Simulation summary

Ce2N2BrCl (P4mm, No. 99) | the Hubbard-I limit (on PBEsol, with multiplets scaled to measurement) | valence of the f ion in the Hubbard-I limit: 4 | valence-band-to-f charge-transfer energy in the Hubbard-I approximation: 0.4 eV
Cs2CaCl4 (I4/mmm, No. 139) | r2SCAN | magnetic moment per atom: 0.0 μB/atom
La3SbAs2 (P-3m1, No. 164) | r2SCAN+rVV10 | E_f: -1.7 eV per atom
chalcopyrite ZnSnAs2 (I-42d) | r2SCAN+rVV10 | density: 5.55 g/cm^3 | energy relative to competing phases: -98 meV atom⁻¹ | atomisation energy per atom: 3.07 eV per atom [experimental value: density = 5.53 g/cm³ (298 K, pycnometry)]
C-face 3C-SiC(111) with 1/3 ML each of CN, F and P under +1% strain | VASP (HSE06) | ionisation potential I_p: 9.86 eV | electron affinity χ: 7.68 eV
LaRuGe3 (I4mm, No. 107) | r2SCAN+rVV10 | V/N: 20 A^3/atom
germanium difluoride (100) surface (P212121, No. 19) | r2SCAN+rVV10 | E_surf: 0.2 J m⁻²
ScInO3 (R-3, No. 148) | r2SCAN | magnetic moment per atom: 0.0 μB/atom
KLiAu2O4 (Pmmm), (100) surface | HSE06, with the vacuum from r2SCAN+rVV10 | IP_HSE06: 4.69 eV | E_vac − E_CBM (HSE06, most stable face): 1.72 eV
NaIrS2 (R-3m, No. 166) | HSE06 | theoretical band gap E_g: 2.2 eV
Re2Os2Pt (R-3m, No. 166) | r2SCAN | magnetic moment per atom: 0.0 μB/atom
CdTe with Cu impurities at 10^20.5 cm⁻³, grown at 900 °C under conditions corresponding to 1 on a scale from anion-poor (0) to anion-rich (1) | VASP (PBEsol with hybrid band edges) | log10 hole carrier concentration (cm-3): 17.95 | acceptor energy level: 0.143 eV | log₁₀ solid solubility (cm⁻³): 19.57 | supersaturation Δμ: 0.169 eV
LiY2CCl2 (P-3m1, No. 164) | r2SCAN | E_f: -1.6 eV per atom
Al42In6N48:C | HSE (32% exact exchange) | energy relative to the unstrained binaries: 69 meV per cation
2H-C (thickness 10 µm, doping 5E15 cm⁻³) | VASP (PBE) | breakdown voltage V_B: 2600 V | electric field for an electron ionisation coefficient of 10⁴ cm⁻¹: 7.47 MV/cm | hole impact ionization threshold energy: 6.47 eV
PbFCl-type lanthanum fluorosulfide | DD-r2SCANH with spin-orbit coupling | theoretical band gap E_g: 3.0 eV [experimental value: band gap = 2.71 eV (powder, diffuse reflectance)]
HfSn2S6 (P-31m, No. 162) | HSE06 | theoretical band gap E_g: 1.5 eV
Li2BaIr3 (P6/mmm) | PBE | density: 11.25 g/cm^3 | energy relative to competing phases: 68 meV atom⁻¹ | atomisation energy per atom: 4.64 eV per atom | N(E_F): 0.94 per eV per atom
KNa3ThO4 (P21/m, No. 11) | the learned potential PET-MAD, at its own relaxed structure and not DFT's | equilibrium volume predicted by a machine-learned interatomic potential: 16.07 A^3/atom | formation energy after relaxation with a machine-learned potential only: -2.269 eV per atom | distance to the convex hull for the structure optimised solely with a machine-learnt potential: 99 meV atom⁻¹
TlBiO3 (R3c, No. 161) | r2SCAN | V/N: 16 A^3/atom
GaHf11N12 (R3m, No. 160) | PBEsol | magnetic moment per atom: 0.0 μB/atom
LaPd2In (Fm-3m), (110) surface | PBE | workfunction: 3.0 eV
Y2GeI2 (R-3m, No. 166) | r2SCAN+rVV10 | V/N: 32 A^3/atom
Mn2RhGe2 (P-6m2, No. 187) | r2SCAN | maximum local moment m_max: 3.84 μB | μ_0M: 0.00 T | abs(P(E_F)): 0.0 % | energy change from FM to the most stable non-FM ordering: -24.1 meV per magnetic atom